PdK2O3 (C2/m, #12) by r2SCAN (remark: doubtful) → directionally averaged hole effective mass (harmonic mean) 1.902 m₀
In3Al2Ga2SbAs6 (Cm) by HSEsol → cell volume per atom 25.3 Å^3/atom
2H-GaS, +2.25% uniaxial strain along [0001] by rev-vdW-DF2 → cell volume per atom 22.1 Å^3/atom [measured: unstrained GaS (P63/mmc): volume = 21.57 Å³/atom (diffraction)]
AlNiRuSc (F-43m, #216) by BLYP → minimum optical phonon frequency ω_min at the Γ point (imaginary modes negative) 166.6 1/cm
HgLiBr3 (C2/m, #12), +0.5% biaxial strain in the (001) plane by HSE06+D3(BJ) → theoretical band gap Eg 3.02 eV
ScGe2 (Cmcm), +3.6% uniaxial strain along [001], other dimensions held by PBEsol+SOC → N(E) within ~0.2 eV of EF 0.408 states/eV per atom
CaSn2Se3 (Immm) by r2SCAN+D3(BJ) → directionally averaged hole effective mass (harmonic mean) 0.143 m₀
SrPdH2 (R-3m) by PBEsol → ΔHf -0.48 eV atom⁻¹
V3In (P4/mmm) by PBEsol → cell volume per atom 14.8 Å^3/atom
SrTiO3 (P21/m), +3% uniaxial strain along [001] by HSE06 → theoretical band gap Eg 5.69 eV [measured: unstrained SrTiO3 (perovskite): band gap = 3.2 eV (approximate value)]
Sc3AlN4 (Pmmn) by HSE06 → theoretical band gap Eg 1.23 eV
Ca2NI (P6_3/mmc, #194) by HISS → theoretical band gap Eg 3.93 eV
Ag4InBi3Sb4 (Pm), on the lattice of Ag4InSn3Sb4 by PBEsol → minimum optical phonon frequency ω_min at the Γ point (imaginary modes negative) 12.57 1/cm
Pt (Fm-3m), +1.5% biaxial strain in the (111) plane by GFN1-xTB (tight binding) → cell volume per atom 17.3 Å^3/atom [measured: unstrained Pt (Fm-3m): volume = 15.08 Å³/atom (diffraction)]
Bi2Zn2NaK (P4mm, #99) by HSE06 → theoretical band gap Eg 0.00 eV
Mo3Nb2Hf (Amm2, #38), on the lattice of TiNb2Mo3 by r2SCAN → N(E) within ~0.2 eV of EF 0.839 states/eV per atom, direction-averaged ωp 6.896 eV, product of resistivity and electron mean free path, averaged over directions 6.774 10⁻¹⁶ Ω m²
NbW2Mo9 (Immm) by r2SCAN+SOC → N(E) within ~0.4 eV of EF 0.531 states/eV per atom
AlGaB2P4 (Amm2, #38) by HSE06 (remark: without LO-TO splitting) → ω_max(Γ) 697 1/cm
ZrSc2CaO6 (R-3, #148) by r2SCAN → me* 1.59 m₀
wurtzite BeS by AM05 → theoretical smallest direct gap 5.083 eV
Sn11C (P3m1) by r2SCAN → minimum optical phonon frequency ω_min at the Γ point (imaginary modes negative) 23.82 1/cm
NbOClBr2 (C2, #5), -1.6% uniaxial strain along [100] by r2SCAN+D3(BJ)-ATM → strain energy 0.442 meV/atom, uniaxial normal stress (compression negative) -0.358 GPa
AlInSc2N4 (P2/m, #10), +2.4% uniaxial strain along [100] by GW (G₀W₀@r2SCAN) → theoretical band gap Eg 2.59 eV
Pd4InGaAl4 (C2/m) by HSE12s → N(E) within ~0.4 eV of EF 0.224 states/eV per atom